K3Na(SeO4)2 (C2/c): theory against experiment

Volume: calculated: r²SCAN 15.85 Å³/atom | measured: 15.99 Å³/atom (diffraction)